crystal & space group & case & method & remark & result & measured \\
\hline
MoZn$_2$ & R$\bar{3}$m, rhombohedral & - & r2SCAN & - & mass per unit volume 8.539 g/cm³; avg. NN distance r$_{NN}$ 2.711 Å; lattice parameter along the a axis 2.764 Å; lattice parameter c 19.99 Å; mean distance d$_{avg}$ of the 12 nearest atoms from the Zn site 2.743 Å & - \\
Cd$_3$Se$_2$Te & P3m1, trigonal & +3% biaxial strain in the (0001) plane & WC & - & strain energy per atom 12.33 meV per atom; mean in-plane stress σ$_∥$ (positive = tensile) 2.110 GPa & - \\
CrTa$_3$ & Immm, orthorhombic & - & MACE-MPA-0 (machine-learned potential) & - & volume 16.5 Å³/atom & - \\
Mo2O3 & R-3c & - & r2SCAN & - & volume 10.5 Å³/atom & - \\
H$_2$O$_6$Sb$_2$Zr & P$\bar{3}$m1, trigonal & - & rVV10 & doubtful: it relaxed to a cell whose proportions differ from the given one's by over 8%; without LO-TO splitting & highest phonon wavenumber at q = 0 (without LO–TO splitting) 1935 cm^-1 & - \\
AgGeSn & F$\bar{4}$3m, cubic & on the lattice of SnPtGe & SOGGA & doubtful & average v$_F$ 9.264 10⁵ m/s & - \\
Ag$_3$LaSi & Cm, monoclinic & on the lattice of LaAg3Ga & PBEsol & - & avg. NN distance r$_{NN}$ 2.644 Å; mean distance d$_{avg}$ of the 5 nearest atoms from the Si site 2.659 Å & - \\
AlSnY$_6$ & P4/mmm, tetragonal & - & PET-OMAD-S (machine-learned potential) & - & stiffness matrix element C44 40.43 GPa; Poisson's ratio (Voigt–Reuss–Hill average) 0.226; longitudinal wave velocity of the polycrystalline aggregate 4.225 km/s; isotropic aggregate V$_S$ 2.515 km/s; Debye temperature (elastic) 278.0 K & - \\
CuPt$_2$W & Pmmm, orthorhombic & - & HSE06 & - & formation energy -0.21 eV per atom & - \\
Al$_2$InLi$_3$S$_6$ & I$\bar{4}$, tetragonal & - & r2SCAN & - & reciprocal of the direction-averaged inverse hole effective mass 0.835 m0 & - \\
AlGa3O4F4 & P-6m2 & - & HSE06 & - & formation energy -2.51 eV per atom & - \\
Mg$_5$Se$_2$Te$_3$ & I$\bar{4}$m2, tetragonal & on the lattice of Mg5S2Te3 & HSE06 & - & calculated energy band gap 3.35 eV & - \\
ilmenite-type MgO$_3$Ti & - & +3% biaxial strain in the (11-20) plane & r2SCAN & without LO-TO splitting & highest phonon wavenumber at q = 0 (without LO–TO splitting) 702 cm^-1 & unstrained MgO3Ti (R-3): highest zone-centre phonon = 714 cm⁻¹ (powder, 293 K, Raman spectroscopy) \\
AuLiO$_2$Sc$_2$Te$_2$ & P$\bar{4}$m2, tetragonal & - & MACE-MPA-0 (machine-learned potential) & - & bulk elastic modulus 67 GPa & - \\
CaGe$_2$YZn$_2$ & P$\bar{3}$m1, trigonal & - & r2SCAN & - & volume 21.0 Å³/atom & - \\
MnTi$_2$V$_3$ & R$\bar{3}$m, rhombohedral & - & HSE06 & - & volume 13.9 Å³/atom & - \\
Cd$_6$S$_3$Se$_2$Te & C2/m, monoclinic & - & PBEsol & - & Debye temperature (elastic) 257.7 K & - \\
La2Y2O4TeSe & Amm2 & +1% biaxial strain in the (001) plane & PBEsol & - & volume 19.6 Å³/atom & - \\
Mg$_5$Sn$_2$Ti & C222, orthorhombic & - & r2SCAN & - & volume 21.2 Å³/atom & - \\
Co$_6$Sc$_3$TiZr$_2$ & Cmmm, orthorhombic & +1.2% biaxial strain in the (001) plane & r2SCAN & doubtful & magnetic moment 0.29 μB per atom & - \\
Al$_2$AuPdTa$_2$ & C2/m, monoclinic & - & SevenNet-l3i5 (machine-learned potential) & without LO-TO splitting & highest phonon wavenumber at q = 0 (without LO–TO splitting) 485 cm^-1 & - \\
Cs3PS3 & R3m & - & r2SCAN & - & formation energy -1.14 eV per atom & - \\
BiCl$_6$MgTl & P312, trigonal & - & rVV10+SOC & doubtful: it relaxed to a cell whose proportions differ from the given one's by over 8% & Debye temperature (elastic) 139.1 K & - \\
AgGaS$_4$Sn & I$\bar{4}$, tetragonal & - & RS-DDH & - & calculated min. direct gap 2.738 eV & - \\